Task: estimate the r²SCAN result for a (100) slab of lithium calcium silicate (space group #121) (5.0 Å film).
Answer: calculated E_g^dir 4.037 eV

Q: What does DFT-LDA give for SnGe2 (space group #12)?
A: The density of electronic states g(E) within roughly 0.2 eV on either side of the Fermi level is 0.025 states/eV per atom.

Task: estimate the HSE result for Ge2SiCN4O2 (space group P1) (remark: doubtful: it includes the strain energy of another functional's geometry).
Answer: mixing enthalpy with respect to Cc GeSiN2O and Cc GeCN2O 29.93 meV per atom

Task: estimate the GGA-PBE result for a (100) slab of Zn2Al5 (space group #12) (4.7 Å film).
Answer: density of electronic states g(E) within roughly 0.2 eV on either side of the Fermi level 0.427 states/eV per atom

Q: What does PW91 give for a sheet of ZrTe2 (space group P-3m1) (1 layer)?
A: The density of electronic states g(E) within roughly 0.2 eV on either side of the Fermi level is 0.329 states/eV per atom.

Task: estimate the GGA-PBE result for a (11-20) slab of NiCuIn (space group #156) (6.3 Å film).
Answer: WF 4.38 eV

Task: estimate the r²SCAN result for substitutional Bi on the W site (Bi_W) in TaTiW2 (space group #10) (12.5% Bi).
Answer: density of electronic states g(E) within roughly 0.4 eV on either side of the Fermi level 0.850 states/eV per atom

Q: What does GGA-PBE give for a nanosheet of AlGa5Se6 (remark: doubtful)?
A: The E_vac − E_VBM is 5.77 eV.

Task: estimate the HSE result for a (001) slab of orthorhombic sodium tantalate (space group #62) (10.9 Å film).
Answer: calculated band gap 4.41 eV
In the lab, bulk NaTaO3 (perovskite, Pnma) shows a band gap of 4.0 eV (powder, diffuse reflectance).

Q: What does r²SCAN give for Y4Hf2TiSnO14 (space group #12)?
A: The hole effective mass (harmonic mean over directions) is 1.109 m0 and the mixing enthalpy with respect to R-3m Y4Ti3SnO14 and R-3m Y4Hf3SnO14 is 1.359 meV per atom.

Task: estimate the revPBE result for a (100) slab of MgSc2Ga2 (space group #127) (14.5 Å film) (remark: doubtful: it includes the strain energy of another functional's geometry).
Answer: E_surf 1.30 J/m²

Q: What does GGA-PBEsol give for a (010) slab of aluminum hydride (space group #58) (11.0 Å film)?
A: The electron affinity is 3.45 eV.